DFT results

1. Fe2CoPt (P4mm): MACE-MPA-0 (machine-learned potential) (remark: without LO-TO splitting) maximum zone-center phonon frequency (no LO-TO splitting) 253 cm^-1
2. HfSSe (P3m1), under +4.5% shear between [0001] and [1-100]: r2SCAN+rVV10 (remark: without LO-TO splitting) maximum zone-center phonon frequency (no LO-TO splitting) 308 cm^-1
3. B2NP (P-4m2): GGA-PBE (remark: without LO-TO splitting) maximum zone-center phonon frequency (no LO-TO splitting) 896 cm^-1
4. Cd8S2Se3Te3 (Pm): PET-MAD-S 1.6 (machine-learned potential) (remark: without LO-TO splitting) maximum zone-center phonon frequency (no LO-TO splitting) 263 cm^-1
5. GeHfO4 (F-43m): DFT-LDA (remark: without LO-TO splitting) maximum zone-center phonon frequency (no LO-TO splitting) 1032 cm^-1
6. RuNiSi2 (P21): GGA-PBEsol (remark: without LO-TO splitting) maximum zone-center phonon frequency (no LO-TO splitting) 441 cm^-1
7. wurtzite MgO (P63mc), -2.4% uniaxial strain along [1-100]: SCAN (remark: without LO-TO splitting) maximum zone-center phonon frequency (no LO-TO splitting) 554 cm^-1 [lab value: unstrained MgO (rocksalt, Fm-3m): highest zone-centre phonon = 396 cm⁻¹ (single crystal, 300 K, infrared spectroscopic ellipsometry)]
8. YAlN2 (P4/mmm): AM05 (remark: without LO-TO splitting) maximum zone-center phonon frequency (no LO-TO splitting) 608 cm^-1
9. Ca3AsBi (Pm-3m): PET-OMat-S (machine-learned potential) (remark: without LO-TO splitting) maximum zone-center phonon frequency (no LO-TO splitting) 294 cm^-1
10. WC-type molybdenum monocarbide, +1% uniaxial deformation along [0001], cell otherwise fixed: DFT-LDA (remark: without LO-TO splitting) maximum zone-center phonon frequency (no LO-TO splitting) 612 cm^-1
11. HfWO4 (Cmmm): MACE-MPA-0 (machine-learned potential) (remark: doubtful: it relaxed to a cell whose proportions differ from the given one's by over 8%; without LO-TO splitting) maximum zone-center phonon frequency (no LO-TO splitting) 664 cm^-1
12. SrLaCu10 (P6/mmm): SevenNet-0 (machine-learned potential) (remark: without LO-TO splitting) maximum zone-center phonon frequency (no LO-TO splitting) 258 cm^-1
13. In2GaP3 (Cmc21): PET-OMat-S+D3(BJ) (machine-learned potential) (remark: without LO-TO splitting) maximum zone-center phonon frequency (no LO-TO splitting) 362 cm^-1
14. lithium metagermanate (Cmc21), -0.5% (010) biaxial strain: GGA-PBE (remark: without LO-TO splitting) maximum zone-center phonon frequency (no LO-TO splitting) 768 cm^-1
15. Mg2ZrSnO6 (P4/mmm): WC (remark: without LO-TO splitting) maximum zone-center phonon frequency (no LO-TO splitting) 862 cm^-1
16. Zr2Au (I4/mmm): SevenNet-0 (machine-learned potential) (remark: without LO-TO splitting) maximum zone-center phonon frequency (no LO-TO splitting) 191 cm^-1